First-principles data

Q: What does DFT (LDA) give for InGa3AsBi3 [R3m]?
A: The computed band gap is 0.00 eV.

Task: estimate the DFT-PBEsol result for Ca2In3GaTe8 [Pm, #6] ((010)-plane biaxial strain: +1.2%).
Answer: computed band gap 0.63 eV

Task: estimate the DFT-HSE06 result for PtZn2Ge [P63/mmc, #194].
Answer: computed band gap 0.00 eV

Experiment gives Ca3N2 (α, anti-bixbyite, Ia-3) a band gap of 1.55 eV.
Q: What does CAM-B3LYP give for Ca3N2 [R-3c]?
A: The computed band gap is 4.63 eV.

Q: What does DFT-PBEsol give for chromium diarsenide [C2/m, #12] (under uniaxial strain of +4.5% in the [001] direction, other dimensions fixed)?
A: The computed band gap is 0.00 eV.

Q: What does rev-vdW-DF2 give for CsKCd2AsP [C2/m, #12]?
A: The computed band gap is 0.00 eV.

Experiment gives Mo3Ir (Pm-3n) a band gap of 0 eV (a metal, no gap).
Q: What does DFT-PBEsol give for Mo3Ir [Pm-3n, #223]?
A: The computed band gap is 0.00 eV.

Task: estimate the HISS result for Zr4B2TeSe [P-6m2, #187] (constrained to the Zr4C2TeSe lattice).
Answer: computed band gap 0.00 eV